Computed values

We ran r2SCAN on Os2B3 (P63/mmc) and found that its modulus of elasticity in shear is 218 GPa and its elastic modulus is 544 GPa.
When CaLaSi4 (I-4m2) is calculated with r2SCAN, the modulus of elasticity in shear is 46 GPa and the elastic modulus is 114 GPa.
Experiment gives Zr0.5Ti0.5O2 (alloy, Pbcn) a Young's modulus of 161 GPa (impulse excitation on ceramics of several porosities). When ordered Zr0.5Ti0.5O2 (P2/c) is calculated with PBE, the modulus of elasticity in shear is 68 GPa and the elastic modulus is 177 GPa.
We ran r2SCAN+rVV10 on Zn7Cs4Te5O24 (P312) and found that its modulus of elasticity in shear is 21 GPa and its elastic modulus is 56 GPa.